r2SCAN+D4 run on Ca2LaAgF8 (I4/mmm) (remark: doubtful) finished: direction-averaged hole mass m_h (harmonic mean) = 7.528 m_e
PBE0 run on Pb3SnSTe3 (R3m) (remark: doubtful: this method may have relaxed the cell to another structure than the given one) finished: computed band gap E_g = 1.3 eV
BEEF-vdW run on MnGaGe (P4/nmm) finished: net spin moment = 0.7 μ_B/atom; vs expt.: saturation moment per atom = 0.5533 μB (4.2 K, saturation magnetization)
HSE06+D3 run on tellurium disulfide (C2) finished: minimum pair distance r_min around Te sites = 2.417 Å